First-principles data

At the PBE level, the (100) surface of MoFeP [Pnma] (11.8 Å film) (remark: doubtful) shows a work function of 4.79 eV.
At the PBE level, CuPt-type GaAs₀.₅Sb₀.₅ shows a volume of 27.0 Å³/atom.
According to optB88-vdW, a sheet of HfZrS2Te2 [Pm] (1 layer) (remark: doubtful) has a work function of 5.09 eV.
At the PBE+D3(BJ) level, InS [C2/m, No. 12] shows a calculated smallest direct gap of 1.435 eV. Experimentally, InS (Pnnm) has a smallest direct gap of 2.44 eV (single crystal, 300 K, optical measurements).
According to rSCAN, V_Hf⁰ (site 1 of 2) in ordered Hf₀.₇₅Zr₀.₂₅O₂ [Pmm2, No. 25] (24-atom cell) has a net spin moment of the cell of 4 μB and a largest spin moment on one atom of 0.868 μB.
At the PBE+D3(BJ) level, a neutral Se vacancy (site 3 of 5) in In6Se5S [Cm] (36-atom cell) shows a mean outward shift of the defect site's first shell of neighbours of -0.320 Å and a largest shift of a host atom of 0.363 Å.
According to HSE06@PBE, Se substituting for Te in ZnTe [F-43m] (1 in 16) has a calculated widest gap near the Fermi level of 2.294 eV and a calculated gap between filled and empty levels of 2.294 eV. Experimentally, undoped ZnTe (cubic, F-43m) has a band gap of 2.25 eV (300 K).
According to PET-OMat-S (machine-learned potential), ordered Sn₀.₇₅Ge₀.₂₅C [Pm, No. 6] has a formation energy of 0.73 eV/atom.